First-principles data

Task: estimate the G0W0 from PBE result for AgBiP2Se6 (R-3) (after r2SCAN+rVV10 structural relaxation).
Answer: calculated smallest direct band-gap energy Eg,dir 2.09 eV
As measured, it has a smallest direct gap of 1.67 eV (20 K, micro-thermoreflectance).

Task: estimate the BLYP result for Heusler Ru2HfSn.
Answer: lattice parameter a 6.541 Å

Task: estimate the MS2 result for γ-Si3N4 (Fd-3m).
Answer: compressional wave velocity vp 13.0 km/s, shear sound velocity 8.16 km/s and Debye temperature θD 1311 K
Experiment gives Si3N4 (Fd-3m) a longitudinal speed of sound of 12.55 km/s (cubic spinel (gamma), ceramic, Brillouin scattering) and a transverse speed of sound of 7.84 km/s (cubic spinel (gamma), ceramic, Brillouin scattering). Experiment gives Si3N4 (phase not stated) a Debye temperature of 1248 K.

Task: estimate the G0W0 from PBE result for CdSiP2 (I-42d) (geometry optimized with r2SCAN).
Answer: calculated smallest direct band-gap energy Eg,dir 1.99 eV
In the lab, it shows a smallest direct gap of 2.75 eV (chalcopyrite, 300 K, electroreflectance).